crystal  symmetry  system  functional  remark  result  measured
orthorhombic Mg6CdZnSe8  Cmmm, no. 65  (100) plane strained biaxially by +0.5%  LDA  -  energy relative to the unstrained cell 0.380 meV/atom; mean in-plane stress, positive in tension 0.709 GPa  -
theta-aluminium oxide  C2/m, no. 12  (001) plane strained biaxially by +3%  PET-OMAD-S+D3(BJ) (machine-learned potential)  -  volume 9.7 Å³/atom  unstrained Al2O3 (C2/m): volume = 9.37 Å³/atom (diffraction)
hexagonal Ti2SeS  P-6m2, no. 187  -  GGA-PBEsol  -  density of states within about 0.2 eV of the Fermi level 0.599 states/eV per atom; mean Fermi velocity 2.416 10⁵ m/s  -
orthorhombic CdHg2ZnTe4  Pmm2, no. 25  -  r²SCAN+D3(BJ)  -  calculated band gap 0.42 eV  -
GaNi3  Pm-3m  -  GGA-PBEsol  -  density 9.286 g/cm³; mean distance to the nearest neighbour 2.495 Å; lattice constant a 3.529 Å; mean distance from the Ga site to its 12 nearest neighbours 2.495 Å  a = 3.582 Å (ordered Cu3Au type)
lead(II) selenide  -  atomically thin sheet, uniaxial strain ε_yy = +0.5%, y in-plane and ⊥ shortest lattice vector  GGA-PBEsol  -  mean distance to the nearest neighbour 2.794 Å; height between the outermost atoms 2.851 Å; shortest distance from Se to its first shell of neighbours 2.794 Å; longest distance from Se to its first shell of neighbours 3.062 Å; transverse strain in the plane -0.293 %  -
rhombohedral TiNiSi4  R-3m, no. 166  -  MACE-MPA-0 (machine-learned potential)  -  lowest optical phonon at the zone centre (negative if imaginary) 143.3 cm⁻¹  -
tetragonal Si5C4Ge  I-4, no. 82  (001) plane strained biaxially by -1%  rev-vdW-DF2  -  volume 12.0 Å³/atom  -
trigonal Cu8S5Se3  P3m1, no. 156  -  GGA-PBEsol  -  density 5.249 g/cm³; mean distance to the nearest neighbour 2.236 Å; lattice constant a 3.675 Å; lattice constant c 24.50 Å; mean distance from the Cu site to its 4 nearest neighbours 2.269 Å  -
rhombohedral antimony(III) sulfide  R-3m, no. 166  -  PBE+D3(BJ)  -  volume 23.7 Å³/atom  Sb2S3 (Pnma): volume = 24.37 Å³/atom (diffraction)
GaAlS3  Cm  -  SCAN  -  calculated band gap 1.67 eV  -
zinc-blende cobalt mononitride  -  uniaxial [111] strain of -3.6%  LDA  -  volume 9.0 Å³/atom  -
tetragonal ScGaAlN3  I4mm, no. 107  (001) plane strained biaxially by -2%  GGA-PBEsol  doubtful  static dielectric constant 47.2  -
tetragonal WCu  P4/nmm, no. 129  -  GGA-PBEsol  -  density 14.81 g/cm³; mean distance to the nearest neighbour 2.571 Å; lattice constant a 3.176 Å; lattice constant c 5.500 Å; mean distance from the W site to its 14 nearest neighbours 2.822 Å  -
trigonal ReRu  P3m1, no. 156  -  GGA-PBEsol  -  volume 13.9 Å³/atom  -
PbO-type ferrous selenide  -  -  LDA  doubtful  density of states within about 0.2 eV of the Fermi level 0.700 states/eV per atom; mean Fermi velocity 2.688 10⁵ m/s; Poisson's ratio (Hill average) 0.280  -
rhombohedral TiMoCN  R3m, no. 160  -  GGA-PBE  -  density of states within about 0.2 eV of the Fermi level 0.397 states/eV per atom; mean Fermi velocity 5.171 10⁵ m/s  -
half-Heusler ScNiBi  -  (001) plane strained biaxially by -0.8%  GGA-PBE  -  density 8.600 g/cm³; mean distance to the nearest neighbour 2.696 Å; shortest distance from Bi to its first shell of neighbours 2.696 Å; longest distance from Bi to its first shell of neighbours 2.696 Å; strain normal to the (001) plane 0.496 %  -
trigonal Al4GaB7N12  P3m1, no. 156  -  PET-OMat-S (machine-learned potential)  -  volume 8.0 Å³/atom  -
MgMnFe4O8  F-43m  -  PBE+U  -  volume 11.3 Å³/atom  -
cubic PdCuPtSn  F-43m, no. 216  lattice fixed to that of AgCuPtSn  rSCAN  -  density of states within about 0.2 eV of the Fermi level 0.406 states/eV per atom; mean Fermi velocity 8.737 10⁵ m/s  -
orthorhombic Pb2SbVO6  Amm2, no. 38  (100) plane strained biaxially by +0.75%  GGA-PBE  -  lattice constant a 7.635 Å; lattice constant b 6.283 Å; lattice constant c 8.185 Å; density 5.777 g/cm³; mean distance to the nearest neighbour 1.938 Å; shortest distance from V to its first shell of neighbours 1.699 Å  -
w-boron nitride  P63mc, no. 186  -  HSE06@PBE  -  calculated band gap 6.60 eV  BN (hexagonal, P63/mmc): band gap = 5.9 eV (direct)
hexagonal AlNO4  P63mc, no. 186  -  SevenNet-l3i5 (machine-learned potential)  -  lowest optical phonon at the zone centre (negative if imaginary) -166.5 cm⁻¹  -